{"compound": "NbSSe", "system": "sheet", "method": "LDA", "N(E) within ~0.2 eV of EF [states/eV per atom]": 0.919, "average in-plane Young's modulus of the sheet [N/m]": 92.41}
{"compound": "GeSi2Sn", "space_group": "P3m1", "system": "+0.8% isotropic strain within the (11-20) plane", "method": "r²SCAN", "N(E) within ~0.2 eV of EF [states/eV per atom]": 0.176, "strain-induced change in total energy [meV per atom]": 1.095, "average of the two in-plane principal stresses (tension taken as positive) [GPa]": 1.027}
{"compound": "indium (In)", "space_group": "Fm-3m", "method": "SCAN", "N(E) within ~0.2 eV of EF [states/eV per atom]": 0.439, "average vF [10⁵ m/s]": 15.09}
{"compound": "Nb-Ta compound Nb2Ta3", "space_group": "I4/mmm", "system": "constrained to the Nb2W3 lattice", "method": "r²SCAN", "N(E) within ~0.2 eV of EF [states/eV per atom]": 1.227}
{"compound": "CHfN2W2", "space_group": "P-3m1", "method": "PBEsol", "N(E) within ~0.2 eV of EF [states/eV per atom]": 0.420}
{"compound": "FeMn2CSn", "space_group": "P4/mmm", "system": "+3% uniaxial strain along [100], other dimensions held", "method": "PBE", "N(E) within ~0.2 eV of EF [states/eV per atom]": 0.875, "DOS spin polarization near EF [%]": -20.18, "largest local magnetic moment (spin contribution) [μB]": 1.782, "strain-induced change in total energy [meV per atom]": 8.880, "longitudinal stress in uniaxial tension (+) or compression (−) [GPa]": 7.989}
{"compound": "WBC", "space_group": "P-6m2", "method": "revPBE", "N(E) within ~0.2 eV of EF [states/eV per atom]": 0.515, "average vF [10⁵ m/s]": 5.141}
{"compound": "Ag2Cd", "space_group": "I4/mmm", "method": "r²SCAN", "N(E) within ~0.2 eV of EF [states/eV per atom]": 0.272}
{"compound": "Co3ZnSi5 (cobalt zinc silicide)", "space_group": "P3m1", "system": "+3.6% isotropic strain within the (0001) plane", "method": "PBE", "remark": "doubtful", "N(E) within ~0.2 eV of EF [states/eV per atom]": 0.548, "strain-induced change in total energy [meV per atom]": 23.25}
{"compound": "ZrZn3", "space_group": "Pm-3m", "method": "PBE", "N(E) within ~0.2 eV of EF [states/eV per atom]": 0.678, "average vF [10⁵ m/s]": 4.245, "Voigt–Reuss–Hill shear modulus [GPa]": 45.71, "Hill Young's modulus EH [GPa]": 118.3, "C11 [GPa]": 127.7, "C12 [GPa]": 79.49}
{"compound": "beta-FeB", "space_group": "Pnma", "system": "-1.6% biaxial strain in the (001) plane", "method": "LDA", "N(E) within ~0.2 eV of EF [states/eV per atom]": 0.806, "DOS spin polarization near EF [%]": -76.50, "largest local magnetic moment (spin contribution) [μB]": 1.101, "measured": "unstrained FeB (Pnma): ordered moment = 1.1 μB (for Fe, 4 K, magnetisation)"}
{"compound": "ScNbH2 (scandium niobium hydride)", "space_group": "Pmmm", "system": "uniaxial [100] strain of +0.8%", "method": "RPBE", "N(E) within ~0.2 eV of EF [states/eV per atom]": 0.463}
{"compound": "CaTi2S4 (calcium titanium sulfide)", "space_group": "P2/m", "method": "r²SCAN", "N(E) within ~0.2 eV of EF [states/eV per atom]": 0.594}
{"compound": "As2BIn", "space_group": "P-4m2", "system": "+1.5% isotropic strain within the (001) plane", "method": "PBE", "N(E) within ~0.2 eV of EF [states/eV per atom]": 0.048, "strain-induced change in total energy [meV per atom]": 3.480, "average of the two in-plane principal stresses (tension taken as positive) [GPa]": 1.774}
{"compound": "AsBiNb2S4", "space_group": "P-3m1", "method": "SCAN", "N(E) within ~0.2 eV of EF [states/eV per atom]": 0.262}
{"compound": "Sr2RuNbO6", "space_group": "C2/m", "system": "+2% uniaxial strain along [010]", "method": "PBEsol", "N(E) within ~0.2 eV of EF [states/eV per atom]": 0.331, "DOS spin polarization near EF [%]": -71.22, "largest local magnetic moment (spin contribution) [μB]": 0.751, "strain-induced change in total energy [meV per atom]": 2.769, "longitudinal stress in uniaxial tension (+) or compression (−) [GPa]": 3.773}
{"compound": "BaCaGe2O6", "space_group": "P4/mmm", "system": "on the lattice of BaCaSn2O6", "method": "PBEsol", "remark": "doubtful", "N(E) within ~0.2 eV of EF [states/eV per atom]": 0.135}
{"compound": "Ni2Ge", "space_group": "P63/mmc", "method": "r²SCAN", "N(E) within ~0.2 eV of EF [states/eV per atom]": 0.582}
{"compound": "Ru-Ti-Sn compound RuTiSn", "space_group": "P63/mmc", "method": "WC", "N(E) within ~0.2 eV of EF [states/eV per atom]": 0.673}
{"compound": "GeSi2Ta2Zr", "space_group": "Cmmm", "system": "pressurized to 15 GPa", "method": "PBE", "N(E) within ~0.2 eV of EF [states/eV per atom]": 0.436}
{"compound": "CrPt2CoO4 (chromium platinum cobalt oxide)", "space_group": "C2/m", "method": "PBEsol", "remark": "doubtful", "N(E) within ~0.2 eV of EF [states/eV per atom]": 0.186, "DOS spin polarization near EF [%]": -5.92}
{"compound": "Pt2GeSi", "space_group": "Pmn21", "system": "-0.75% biaxial strain in the (010) plane", "method": "PBE", "remark": "doubtful: the k-mesh, or the interpolation on it, may be too coarse", "N(E) within ~0.2 eV of EF [states/eV per atom]": 0.247}
{"compound": "SnZnS2", "space_group": "P4mm", "method": "LDA", "remark": "doubtful", "N(E) within ~0.2 eV of EF [states/eV per atom]": 0.195}
{"compound": "Mn-Fe-Pt compound MnFe2Pt", "space_group": "Pmm2", "method": "PBE", "N(E) within ~0.2 eV of EF [states/eV per atom]": 0.805, "DOS spin polarization near EF [%]": -19.13, "largest local magnetic moment (spin contribution) [μB]": 3.387}